First-principles data

Hf2ZnSn2 (Immm) by r2SCAN meta-GGA => E_form -0.2 eV atom⁻¹
Na2LiAlF6 (R-3) by r2SCAN meta-GGA => E_form -3.4 eV atom⁻¹
copper(I) hexafluorophosphate (R-3) by r2SCAN meta-GGA => shear modulus G 5 GPa, Young's modulus (Y) 13 GPa
Sc3Ni2Si3 (Cmcm) by r2SCAN meta-GGA => volume 16 Å3/atom [measured: volume = 15.80 Å³/atom (diffraction)]